| Formula | Space group | Case | observed | Theory | Remark | Result |
|---|---|---|---|---|---|---|
| In2Al2As3Sb | R3m | +1% uniaxial strain along [1-100] | - | DFT-r2SCAN | without LO-TO splitting | highest phonon wavenumber at q = 0 (without LO–TO splitting) 360 1/cm |
| HfNiCuAl | F-43m | - | - | SCAN | - | formation enthalpy -0.6 eV atom⁻¹ |
| AlB2As3 | I-4m2 | at 2.5 GPa | - | DFT-r2SCAN | - | volume change -2.137 % |
| CsIBr₂ (cesium dibromoiodide) | R3̄m | - | - | DFT-r2SCAN | - | electron effective mass m* 0.88 m₀ |
| AsBPSb | Pmm2 | - | - | rev-vdW-DF2 | - | density of electronic states g(E) within roughly 0.2 eV on either side of the Fermi level 0.216 states/eV per atom; average Fermi velocity 7.594 10⁵ m/s |
| AuAgSn4 | P2/m | - | - | DFT-PBEsol | - | frequency of the lowest Γ-point optical mode (negative values denote imaginary frequencies) 31.28 1/cm |
| Al₃N₂P | I4̄m2 | at the lattice parameters of Ga₃N₂P | - | PET-OMAD-S (machine-learned potential) | without LO-TO splitting | highest phonon wavenumber at q = 0 (without LO–TO splitting) 605 1/cm |
| BAl3N2P2 | P3m1 | - | - | MS0 | - | formation enthalpy -0.4 eV atom⁻¹ |
| Br₃Cl₃GeNaSc | P1 | - | - | DFT-PBEsol | - | polycrystalline shear wave velocity 1.561 km s⁻¹; Debye temperature from elastic constants 172.6 K |
| CdCN₂ (cadmium cyanamide) | R3̄m | under uniaxial strain of -1.5% in the [112̄0] direction | unstrained CdCN2 (R-3m): volume = 13.10 Å³/atom (diffraction) | DFT-r2SCAN | - | volume 13 Å³/atom |
| Cu₂NbTi | P4/mmm | - | - | DFT-r2SCAN | - | density ρ 7.750 g/cm^3; avg. NN distance r_NN 2.712 angstrom; a-axis length 3.835 angstrom; cell parameter along the c axis 3.901 angstrom; average distance from the Cu site to its 12 nearest neighbors 2.728 angstrom |
| ZrSnGe2O8 | Imm2 | - | - | DFT-PBEsol | - | electron effective mass m* 0.28 m₀ |
| Mg₂Si (magnesium silicide) | P4/nmm | - | Mg2Si (Fm-3m): Poisson's ratio = 0.18, Debye temperature = 398 K | DFT-PBEsol | - | C33 139.3 GPa; C44 33.50 GPa; Poisson's ratio (Hill) 0.257; isotropic aggregate V_P 6.808 km s⁻¹; polycrystalline shear wave velocity 3.893 km s⁻¹; Debye temperature from elastic constants 476.7 K |
| Ga₂GeIn | R3̄m | - | - | DFT-PBEsol | - | density of electronic states g(E) within roughly 0.2 eV on either side of the Fermi level 0.426 states/eV per atom; average Fermi velocity 11.29 10⁵ m/s; C11 66.63 GPa; C12 55.90 GPa; C13 47.13 GPa; C33 67.13 GPa |
| AgCuGeS₂Te | Cm | - | - | DFT-PBEsol | - | frequency of the lowest Γ-point optical mode (negative values denote imaginary frequencies) 41.75 1/cm |
| CdI2-type hafnium diselenide | - | +3.6% shear deformation between [11̄00] and [112̄0] | unstrained HfSe2 (1T, P-3m1): smallest direct gap = 2.02 eV (reflectivity) | LDA+SOC | doubtful: the gap is so narrow that the bands may be crossed or inverted | theoretical minimum direct band gap 0.869 eV |
| InSSb₃Se₃Te₂ | Cm | - | - | PET-OMAD-S+D3(BJ) (machine-learned potential) | - | K_0 51 GPa |
| Au₂Ga₂HfSr | P6̄m2 | - | - | DFT-r2SCAN | - | formation enthalpy -0.7 eV atom⁻¹ |
| Cr₂PSiY | I4mm | - | - | r²SCAN+rVV10 | not the ground state | volume 16 Å³/atom |
| AuLa₂Si | Amm2 | - | - | r²SCAN+SOC | - | density of electronic states g(E) within roughly 0.2 eV on either side of the Fermi level 0.764 states/eV per atom; average Fermi velocity 2.647 10⁵ m/s |
| Ga₂Ru₃Ta | P4/mmm | - | - | PET-MAD-S 1.6 (machine-learned potential) | - | C44 78.63 GPa; Poisson's ratio (Hill) 0.278; isotropic aggregate V_P 5.204 km s⁻¹; polycrystalline shear wave velocity 2.888 km s⁻¹; Debye temperature from elastic constants 394.1 K |
| HfO₃Zn | R3c | under uniaxial strain of +0.75% in the [11̄00] direction | - | DFT-PBEsol | - | theoretical minimum direct band gap 3.500 eV |
| LaPtTe | P6̄m2 | - | - | HSE12 | - | density of electronic states g(E) within roughly 0.2 eV on either side of the Fermi level 0.552 states/eV per atom; average Fermi velocity 4.701 10⁵ m/s; G_H 45.36 GPa; modulus of elasticity (Hill average) 117.4 GPa; C11 188.2 GPa; C12 97.68 GPa |
| ordered Ge₀.₂₅Si₀.₇₅O₂ | P2/m | - | - | DFT (LDA) | - | volume 8 Å³/atom |
| β-NaFeO2-type zinc germanium nitride | - | - | band gap = 3.2 eV (powder, diffuse reflectance at room temperature) | mTASK | - | theoretical bandgap energy 2.8 eV |
| Ge₃SiTiW | Amm2 | - | - | PET-OMAD-S (machine-learned potential) | - | volume 15 Å³/atom |
| PtRh₂ | Cmcm | - | - | TM | doubtful: it includes the strain energy of another functional's geometry | formation enthalpy 0.0 eV atom⁻¹ |
| Cd₈S₆SeTe | R3m | under uniaxial strain of +2% in the [0001] direction | - | Stillinger-Weber (force field) | - | frequency of the lowest Γ-point optical mode (negative values denote imaginary frequencies) 28.90 1/cm |
| BaCdPt₄ | F4̄3m | (001)-plane biaxial strain: +2% | - | PET-MAD-S 1.6 (machine-learned potential) | - | E_strained − E_unstrained 7.203 meV/atom; mean in-plane stress σ_∥ (positive = tensile) 2.719 GPa |
| GaLuNb₂O₈ | Cm | - | - | DFT-r2SCAN | - | direction-averaged optical dielectric constant 4.203; long-wavelength refractive index n_∞ averaged over polarisation directions 2.050 |
| MgSnZnZr | Pmmm | - | - | DFT-r2SCAN | - | density of electronic states g(E) within roughly 0.2 eV on either side of the Fermi level 0.327 states/eV per atom; average Fermi velocity 6.761 10⁵ m/s; free-carrier plasma energy averaged over all directions 4.918 eV; product of resistivity and electron mean free path, averaged over directions 17.32 10⁻¹⁶ Ω m² |
| Au₃Li | Fmmm | - | - | AM05 | - | theoretical bandgap energy 0.0 eV |